{"compound": "monoclinic Fe1 Mn1 Ni1", "space_group": "Cm", "system": "uniaxial strain ∥ [010]: +1.5%", "method": "DFT-PBE", "net magnetic moment [μB/atom]": 0.00}
{"compound": "BaSrTi2O6", "space_group": "Pm", "system": "at 6 GPa", "method": "vdW-DF-C09", "calculated band gap [eV]": 1.85, "experiment": "Ba0.5Sr0.5TiO3 (alloy, Pm-3m): optical gap = 3.05 eV (film, spin-coated at 5500 rpm on Si, annealed at 850 C, Tauc plot from reflectance)"}
{"compound": "InGaAl2P4", "space_group": "R3m", "system": "-0.75% uniaxial strain along [0001]", "method": "DFT-PBEsol", "volume [Å³/atom]": 21.4}
{"compound": "quartz-type aluminium arsenate", "method": "DFT-PBE", "calculated band gap [eV]": 3.82}
{"compound": "tetragonal O8 Sn3 Ti1", "space_group": "I-42m", "method": "DFT-HSE06", "calculated smallest direct gap [eV]": 3.587}
{"compound": "tetragonal ordered Cd0.5Zn0.5O", "space_group": "P-4m2", "method": "DFT-PBEsol", "lowest optical phonon at the zone centre (negative if imaginary) [cm⁻¹]": 93.19}
{"compound": "TiNbO4", "space_group": "Cmmm", "system": "+2% uniaxial strain along [001]", "method": "DFT-PBE", "density of states within about 0.2 eV of the Fermi level [states/eV per atom]": 0.653, "energy relative to the unstrained cell [meV/atom]": 3.605, "uniaxial stress, positive in tension [GPa]": 5.106}
{"compound": "tetragonal Mg2 Pd1 Zn1", "space_group": "P4/mmm", "system": "uniaxial strain ∥ [110]: -3%", "method": "DFT-PBEsol", "remark": "doubtful", "mean Fermi velocity [10⁵ m/s]": 8.668, "energy relative to the unstrained cell [meV/atom]": 5.188}
{"compound": "orthorhombic ordered CdSe0.5Te0.5", "space_group": "Pmn21", "method": "DFT-PBEsol", "volume [Å³/atom]": 31.1}
{"compound": "α-caustic soda", "space_group": "Cmcm", "system": "P21/m starting geometry", "method": "DFT-r2SCAN", "volume [Å³/atom]": 10.3, "experiment": "NaOH (P21/m): volume = 10.98 Å³/atom (diffraction)"}
{"compound": "rhombohedral Al1 In1 O3", "space_group": "R3c", "system": "at 5 gigapascals", "method": "DFT-PBE", "mean electron effective mass [m_e]": 0.29}
{"compound": "Bi2 Ni1 S2 Te2", "system": "nanosheet", "method": "PW91", "calculated band gap [eV]": 0.20}
{"compound": "orthorhombic Ag3 Cu3 Sn2", "space_group": "Pmm2", "system": "-1% isotropic strain within the (001) plane", "method": "DFT-PBEsol", "longest distance from Ag to its first shell of neighbours [Å]": 3.038, "strain normal to the (001) plane [%]": 1.495}
{"compound": "rhombohedral Al1 Bi1 O3", "space_group": "R3m", "system": "-1.2% isotropic strain within the (0001) plane", "method": "revPBE", "calculated smallest direct gap [eV]": 3.127}
{"compound": "orthorhombic scandium orthoniobate", "space_group": "Cmmm", "method": "DFT-r2SCAN", "mean electron effective mass [m_e]": 0.89}
{"compound": "A15 trivanadium silicide", "space_group": "Pm-3n", "system": "+2% isotropic strain within the (001) plane", "method": "PW91", "density of states within about 0.2 eV of the Fermi level [states/eV per atom]": 1.408}
{"compound": "monoclinic ordered InP0.6Sb0.4", "space_group": "Cm", "system": "+2.4% isotropic strain within the (001) plane", "method": "DFT-PBEsol", "lattice constant a [Å]": 14.68, "lattice constant b [Å]": 4.442, "lattice constant c [Å]": 10.60, "density [g/cm³]": 5.126, "mean distance to the nearest neighbour [Å]": 2.621, "shortest distance from P to its first shell of neighbours [Å]": 2.550}
{"compound": "4H-Au", "space_group": "P63/mmc", "system": "-1.5% uniaxial strain along [0001]", "method": "PW91", "remark": "doubtful: the k-mesh, or the interpolation on it, may be too coarse", "density of states within about 0.2 eV of the Fermi level [states/eV per atom]": 0.292}
{"compound": "GeSiCSn", "space_group": "Pmm2", "method": "DFT-PBE", "remark": "doubtful: it includes the strain energy of another functional's geometry", "formation energy [eV/atom]": 0.44}
{"compound": "CoNiSi4", "space_group": "P4/mmm", "system": "-3% biaxial strain in the (001) plane", "method": "SevenNet-0 (machine-learned potential)", "energy relative to the unstrained cell [meV/atom]": 3.755, "mean in-plane stress, positive in tension [GPa]": -1.661}
{"compound": "chalcopyrite copper aluminum telluride", "method": "DFT-PBEsol", "calculated smallest direct gap [eV]": 1.261, "experiment": "band gap = 2.06 eV (approximate)"}
{"compound": "orthorhombic Ba2 O6 Pb1 Ti1", "space_group": "Amm2", "system": "+0.75% isotropic strain within the (001) plane", "method": "DFT-r2SCAN", "longest distance from Ti to its first shell of neighbours [Å]": 1.942, "strain normal to the (001) plane [%]": -0.540}
{"compound": "trigonal Ga4 In4 S1 Se7", "space_group": "P3m1", "system": "at 8 gigapascals", "method": "DFT (LDA)", "calculated band gap [eV]": 0.44}
{"compound": "monoclinic Al2 P1 Sb1 Zr4", "space_group": "Pm", "method": "DFT-r2SCAN", "density of states within about 0.2 eV of the Fermi level [states/eV per atom]": 0.305}